DFT results

When Mg11Cd4SnTe16 (I-42m) is calculated with HSEsol, the volume is 34.0 Å³/atom.
When Na₂PtS₂ (#36) is calculated with optB86b-vdW, the volume is 20.0 Å³/atom.
We ran r2SCAN+U on Pb3V2O8 (R-3m) (no spin) and found that its volume is 14.5 Å³/atom. Measurements on Pb3V2O8 (R-3m) find a volume of 16.27 Å³/atom (diffraction).
When Ba₃Y₂O₆ (#64) is calculated with r2SCAN+rVV10, the volume is 18.5 Å³/atom.
We ran r2SCAN+U on CaLaGaMoO6 (Pc) and found that its volume is 12.0 Å³/atom.
When BiSc₃Te₂ (#71) is calculated with DFT-PBEsol, the volume is 25.0 Å³/atom.
When K₃AlSe₃ (#14) is calculated with r2SCAN+rVV10, the volume is 30.2 Å³/atom.
When Tl₂SnO₃ (#62) is calculated with hybrid DFT (HSE06), the volume is 18.0 Å³/atom.